First-principles data

Hf2Ti2C3N [R3m] was studied in PET-MAD-S 1.6 (machine-learned potential), where its V/N equals 11.2 A^3/atom.
Within MACE-MPA-0 (machine-learned potential), LiBiSn2O6 [P4/mmm] is found to have a V/N of 13.4 A^3/atom.
Within PET-OMat-S (machine-learned potential), ordered In$_{0.5}$Al$_{0.5}$P$_{0.5}$Sb$_{0.5}$ [P3m1, trigonal] ((10$\bar{1}$0) plane strained biaxially by -1%) is found to have a V/N of 27.6 A^3/atom.
rock-salt MgS [Fm-3m] (-2% biaxial strain in the (001) plane) was studied in GLLB-SC, where its hole eff. mass (directional harmonic avg.) equals 0.563 m0.
Within PBE, BAlAsSb [Pmm2, orthorhombic] is found to have a crystallographic density D$_x$ of 4.585 g/cm³, an average nearest-neighbor distance of 2.311 Å, a lattice parameter a of 3.829 Å, a b-axis lattice constant of 3.884 Å, a unit-cell parameter c of 5.712 Å and a mean distance d$_{avg}$ of the 2 nearest atoms from the As site of 2.232 Å.
Within WC, AlB2-type tantalum diboride [P6/mmm, hexagonal] is found to have a formation enthalpy of -0.69 eV/atom. In experiments on it, the formation enthalpy is -52 kcal/mol (AlB2 type, 298 K).
Within PBE, a 2D sheet of tin diselenide (SnSe$_2$) is found to have an ionization potential of 6.05 eV.
Within PBE, ScAlN2 [R-3m] (+2% biaxial strain in the (11-20) plane) is found to have a minimum optical phonon frequency ω$_{min}$ at the Γ point (imaginary modes negative) of 173.7 1/cm.
Within PBEsol, a 2D sheet of ordered InTe$_{0.5}$Se$_{0.5}$ (in-plane ε$_{xx}$ = ε$_{yy}$ = -1.5%) (remark: doubtful) is found to have an ionization potential of 5.40 eV.
Within PBE, LiYZr$_2$O$_6$ [Amm2, orthorhombic] is found to have a formation enthalpy of -3.08 eV/atom.
Within RPBE, lithium indium diselenide (LiInSe$_2$) [I4/mcm, tetragonal] is found to have a V/N of 25.5 A^3/atom.
KTiS$_2$ [R$\bar{3}$m, rhombohedral] was studied in PBE (remark: doubtful), where its spin polarization near E$_F$ equals 60.66 %.
Cu2O [Pn-3m] (+2.4% biaxial strain in the (110) plane) was studied in GW (G0W0 from LDA), where its calculated minimum direct band gap equals 1.258 eV. In experiments on unstrained Cu2O (cuprite, Pn-3m), the band gap is 2.06 eV.
Within PBEsol, ZrSi$_3$C$_3$Sn [P3m1, trigonal] is found to have a V/N of 14.4 A^3/atom.
Within PBE, wurtzite copper(I) chloride (-1% axial strain in the [11$\bar{2}$0] direction) is found to have an E$_{strain}$ of 0.199 meV per atom and a uniaxial normal stress (compression negative) of -0.277 GPa.
ordered SnS$_{0.75}$Se$_{1.25}$ [Cm, monoclinic] was studied in PBEsol+D3(BJ) (remark: doubtful: it includes the strain energy of another functional's geometry), where its formation enthalpy equals -0.45 eV/atom.
Within PET-MAD-S 1.6 (machine-learned potential), Al$_3$P$_2$As [P3m1, trigonal] is found to have a formation enthalpy of -0.69 eV/atom.
ScInN2 [C2/m] was studied in MACE-MPA-0 (machine-learned potential), where its V/N equals 12.2 A^3/atom.
Within BLYP, Ta$_2$In$_3$ [P4/m, tetragonal] is found to have a density of states within about 0.2 eV of the Fermi energy of 0.614 states/eV per atom.
Within GFN1-xTB (tight binding), InGaAlP$_3$ [P3m1, trigonal] is found to have a V/N of 23.2 A^3/atom.
Within MACE-MPA-0 (machine-learned potential), NbP [I41md] (remark: without LO-TO splitting) is found to have a highest optical phonon frequency at Γ of 280 1/cm. In experiments on it, the highest zone-centre phonon is 391 cm⁻¹ (single crystal, Raman at room temperature).
TiMoAl$_4$ [Amm2, orthorhombic] was studied in PBE, where its formation enthalpy equals -0.30 eV/atom.
Within PBE+D3, ordered Mg$_{0.5}$Hg$_{0.5}$S$_5$ [C2/m, monoclinic] (remark: doubtful: it includes the strain energy of another functional's geometry) is found to have a formation enthalpy of -0.07 eV/atom.
Within PBE, tetragonal tungsten disilicide is found to have a minimum optical phonon frequency ω$_{min}$ at the Γ point (imaginary modes negative) of 252.2 1/cm.
Within PBE, NbW2Mo [Pm] (at 6 GPa) is found to have a V/N of 16.1 A^3/atom.
TaNbRu2 [I4/mmm] was studied in PET-MAD-S 1.6 (machine-learned potential) (remark: doubtful: it relaxed to a cell whose proportions differ from the given one's by over 8%; without LO-TO splitting), where its highest optical phonon frequency at Γ equals 195 1/cm.
gallium antimonide (GaSb) ((110) plane strained biaxially by +2.4%) was studied in LDA, where its minimum optical phonon frequency ω$_{min}$ at the Γ point (imaginary modes negative) equals 212.5 1/cm.
Zr$_2$Ag [I4/mmm, tetragonal] was studied in PBEsol, where its density of states within about 0.2 eV of the Fermi energy equals 0.656 states/eV per atom, its mean Fermi velocity ⟨v$_F$⟩ equals 4.104 10⁵ m/s, its intraband plasma frequency ω$_p$ (isotropic average) equals 4.189 eV, its in-plane Drude plasma frequency equals 4.005 eV, its Drude plasma energy ħω_p along the c axis equals 4.533 eV and its direction-averaged ρλ equals 13.79 10⁻¹⁶ Ω m².
Co$_4$NiPtCu$_2$ [P2/m, monoclinic] was studied in PBEsol, where its density of states within about 0.2 eV of the Fermi energy equals 1.184 states/eV per atom, its spin polarization near E$_F$ equals -69.26 % and its largest atomic spin magnetic moment equals 1.706 μ_B.
Within rSCAN, Cd$_2$BiCl [R$\bar{3}$m, rhombohedral] is found to have a density of states within about 0.2 eV of the Fermi energy of 0.298 states/eV per atom and a mean Fermi velocity ⟨v$_F$⟩ of 7.130 10⁵ m/s.
NbZrCN [P4/mmm, tetragonal] (under an applied pressure of 16 GPa) was studied in LDA, where its electronic density of states at the Fermi level N(E$_F$) equals 0.332 states/eV per atom and its mean Fermi velocity ⟨v$_F$⟩ equals 8.215 10⁵ m/s.
TaNbTiSi$_6$ [P2, monoclinic] was studied in PET-OMat-S (machine-learned potential) (remark: without LO-TO splitting), where its highest optical phonon frequency at Γ equals 394 1/cm.